Computed values

* ScSnTe (space group P4/nmm), +1% biaxial strain in the (001) plane, other dimensions held: LDA lowest q = 0 optical phonon frequency ν$_{opt}$ (minus sign if imaginary) 39.74 cm-1
* Mg$_2$Er (space group Fd$\bar{3}$m, #227): HSE12s (remark: doubtful) cell volume per atom 25.9 A^3/atom [measured: Mg2Er (P63/mmc): volume 25.20 Å³/atom (diffraction)]
* RbKAlF$_5$ (space group Pmmm, #47), +4.5% shear strain between [010] and [100]: HSE06 theoretical E$_g$ 8.46 eV
* GeZr$_2$S$_3$Se$_3$ (space group P3m1, #156): HSE06 theoretical E$_g$ 0.52 eV